DFT results

When HfS [Fm-3m] is calculated with DFT (PBE), the bulk modulus is 149 GPa.
When MgZn [P63/mmc] (biaxially strained by +1% in the (0001) plane) is calculated with DFT (PBEsol), the lattice constant a is 5.277 Å, the lattice constant c is 8.778 Å, the density is 4.221 g/cm³, the mean distance to the nearest neighbour is 2.755 Å, the shortest distance from Mg to its first shell of neighbours is 2.702 Å and the longest distance from Mg to its first shell of neighbours is 3.262 Å.
When In4PO4Cl [C2/m] is calculated with DFT (PBE), the density of states within about 0.2 eV of the Fermi level is 0.281 states/eV per atom.
We ran r2SCAN meta-GGA on SrSnO2 [R3m] and found that its theoretical smallest direct gap is 2.787 eV.
When GaN [P63/mmc] is calculated with DFT (PBE), the lowest optical phonon at the zone centre (negative if imaginary) is -44.68 cm⁻¹ and the mean electronic relative permittivity is 9.282. When GaN (hexagonal, P63mc) is measured, the electronic permittivity is 5.35 (298 K).
When rock-salt HfN [Fm-3m] is calculated with DFT (PBEsol), the lattice constant a is 4.501 Å, the density is 14.02 g/cm³, the mean distance to the nearest neighbour is 2.251 Å and the shortest distance from Hf to another atom is 2.251 Å. Experimentally, it has a = 4.52 Å (experimental value quoted from Structure Reports) and a density of 13840 kg/m³, or 13.84 g/cm³.
We ran PBE+D3(BJ) on AgCuGa2Se4 [I-4] (remark: doubtful: it includes the strain energy of another functional's geometry) and found that its formation energy is -0.40 eV/atom.
When hcp Cd [P63/mmc] (+1% biaxial strain in the (0001) plane) is calculated with AM05, the volume is 21.0 Å³/atom. In the lab, unstrained Cd (P63/mmc) shows a volume of 21.59 Å³/atom (diffraction).
When TiPtSiGe [Pmc21] is calculated with DFT (PBE), the density of states within about 0.2 eV of the Fermi level is 0.621 states/eV per atom.
We ran GFN1-xTB (tight binding) on wurtzite GeC [P63mc] (at 3 GPa) and found that its volume is 12.2 Å³/atom.
We ran PBE+D3(BJ) on InGa3Se3S [P3m1] (remark: without LO-TO splitting) and found that its highest zone-center phonon frequency is 315 cm-1.
We ran HSE06 hybrid DFT on Ti3SiO8 [R-3] (cell parameters taken from Sn3SiO8) and found that its theoretical band gap is 2.52 eV.